Within PBE, Ga₂Al₂P₃As (010) in #8 (t_film = 9.8 Å) is found to have an E_vac − E_CBM of 4.43 eV.

InGa₃As₄ (010) in #8 (t_film = 6.2 Å) was studied in revTPSS, where its E_vac − E_CBM equals 4.37 eV.

The (111) surface of diamond-cubic Ge in Fd-3m (16.4 Å film, hydrogen-capped) was studied in r2SCAN, where its E_vac − E_CBM equals 3.88 eV.

A two-dimensional (2D) nanosheet of VMoO₅ (vanadyl molybdate) in #85 (1L nanosheet) was studied in HSE06 (remark: doubtful: this k-mesh is coarse for a metal), where its E_vac − E_CBM equals 5.24 eV.

Sr₂OS (112̄0) in #166 (t_film = 4.0 Å) was studied in PBEsol, where its E_vac − E_CBM equals 1.94 eV.

When the (110) surface of AlSb (F-43m) is measured, the electron affinity is 3.65 eV (single crystal, (110) face, photoelectric threshold minus gap). A (110) slab of AlSb (aluminum antimonide) (t_film = 6.6 Å) was studied in r2SCAN, where its E_vac − E_CBM equals 4.87 eV.

The (11-20) surface of GaAlP2 in R3m (5.8 Å film) was studied in PBE, where its E_vac − E_CBM equals 5.11 eV.

Within PBE+D3, In₄GaP₂As₃ (100) in #44 (t_film = 4.2 Å) is found to have an E_vac − E_CBM of 3.91 eV.

Within PBEsol, a (112̄0) slab of Gd₂O₂Se (gadolinium oxyselenide) in #164 (t_film = 5.8 Å) is found to have an E_vac − E_CBM of 2.76 eV.

Within PBE+D3(BJ), Al₄P₃As (010) in #8 (t_film = 3.9 Å) is found to have an E_vac − E_CBM of 3.57 eV.

A (101̄0)-oriented film of BaCl₂ (barium chloride) (film thickness ~14 Å) was studied in HSE06@PBE, where its E_vac − E_CBM equals 1.79 eV.

Within LDA, Zn₂STe (112̄0) in #160 (t_film = 4.0 Å) is found to have an E_vac − E_CBM of 2.96 eV.

Within LAK, YLuN₂ (110) in #123 (t_film = 7.1 Å) is found to have an E_vac − E_CBM of 2.46 eV.

Within PBEsol+D3(BJ), Cd₃SeTe₂ (010) in #44 (t_film = 20.2 Å) is found to have an E_vac − E_CBM of 4.47 eV.

In experiments on ZrO2 (phase not stated), the electron affinity is 2.07 eV. The (100) surface of ZrO2 in P42/nmc (9.1 Å film) was studied in revTPSS, where its E_vac − E_CBM equals 2.03 eV.

Experiment gives BiSeI (Pnma) an electron affinity of 4.1 eV (film, UPS ionisation energy minus the measured optical gap). Within PBEsol, a (010) slab of BiSeI (bismuth selenoiodide) in #62 (t_film = 8.4 Å) is found to have an E_vac − E_CBM of 3.87 eV.